In experiments on unstrained In2O3 (Ia-3), the electronic permittivity is 3.95 and the refractive index is 2.043 (single crystal, at 800 nm). At the r2SCAN+D3(BJ) level, bixbyite indium oxide (space group Ia-3) (+3% biaxial strain in (111), no Poisson relaxation) shows an average high-frequency dielectric constant of 4.546 and a long-wavelength index of refraction (isotropic average) of 2.132.

At the DFT (PBEsol) level, Li2BaCaSb2 (space group P-3m1) shows a lowest optical phonon frequency at Γ (imaginary shown as negative) of 71.88 1/cm, a κ_l,avg (300 K) of 2.067 W/(m·K), a phonon thermal conductivity perpendicular to the c-axis at 300 K of 2.344 W/(m·K), a c-axis component of the lattice thermal conductivity tensor at 300 K of 1.512 W/(m·K) and an orientation-averaged phonon thermal conductivity at 300 K for isotopically pure material of 2.089 W/(m·K).

According to PET-OMAD-S (machine-learned potential), LiSnAs (space group R-3m) (-3% biaxial strain parallel to (10-10)) (remark: without LO-TO splitting) has a highest-frequency Γ mode without LO–TO splitting of 360 1/cm.

As measured, ZrCl4 (P2/c) has a volume of 27.82 Å³/atom (diffraction). According to rVV10, zirconium tetrachloride (space group I-42m) has a volume per atom of 30.2 Å³/atom.

At the r2SCAN meta-GGA level, Be4MgSe4Te (space group Imm2) shows a volumetric mass density of 4.197 g/cm^3, an average nearest-neighbor distance of 2.309 Å, a lattice parameter a of 3.789 Å, a b-axis lattice constant of 3.814 Å, a unit cell dimension c of 27.58 Å and an average distance from the Be site to its 4 nearest neighbors of 2.289 Å.

At the DFT (PBEsol) level, Mg3Y2Sc (space group P4/mmm) shows a volume per atom of 25.3 Å³/atom.

At the DFT-LDA level, CuIrGa2 (space group Fm-3m) (in the unit cell of LiIrGa2) shows a calculated E_gap of 0.00 eV.

At the r2SCAN+D4 level, TlSb2O4Br (space group P4/mmm) shows an onset of the high-absorption region (α ≥ 10/μm) of 2.433 eV, a 589 nm reflectivity of 24.11 %, a refractive index at 589 nm of 2.928, an extinction coefficient k at 589 nm of 0.046, a refractive index at 193 nm of 2.025 and an extinction coefficient k at 193 nm of 2.098.